DFT results

Formula, Symmetry, Case, Method, Remark, Highest Γ-point phonon frequency [cm-1], lab value
TaSi2C3, P3m1, +2% uniaxial strain along [0001], DFT (PBEsol), without LO-TO splitting, 753, -
Ge3SeTe2, "P3m1, no. 156", -, CHGNet 0.3.0 (machine-learned potential), without LO-TO splitting, 147, -
Ti6PdPt, Pm-3, +1.5% biaxial strain in the (110) plane, HSE06 hybrid DFT, without LO-TO splitting, 301, -
ZnCo2Y3, "P4/mmm, no. 123", -, DFT (PBEsol), without LO-TO splitting, 200, -
Ga3P3Te4Se2, "P-1, no. 2", -, PET-OMAD-S (machine-learned potential), without LO-TO splitting, 234, -
NaBiF4, I41/amd, on the lattice of AgBiF4, HSE06 hybrid DFT, without LO-TO splitting, 416, -
2H-SiC, -, shear strain of +4.5% between the [1-100] and [0001] directions, DFT (PBEsol), without LO-TO splitting, 826, "unstrained SiC (3-layer polytype, F-43m): highest zone-centre phonon = 795 cm⁻¹ (Raman)"
Zn3Se2Te, C222, -, PET-OMat-S+D3(BJ) (machine-learned potential), without LO-TO splitting, 226, -
CoScSi, "P4/nmm, no. 129", in the LuCoSi lattice, DFT (PBEsol), without LO-TO splitting, 361, -
Al3CuAgNiZr3, "P-6, no. 174", -, EAM (force field), without LO-TO splitting, 325, -
Ge2BiSbSe5, "Cm, no. 8", -, r2SCAN meta-GGA, without LO-TO splitting, 207, -
CuTiZr2, "P4/mmm, no. 123", (100) in-plane biaxial strain of +2%, r2SCAN meta-GGA, without LO-TO splitting, 222, -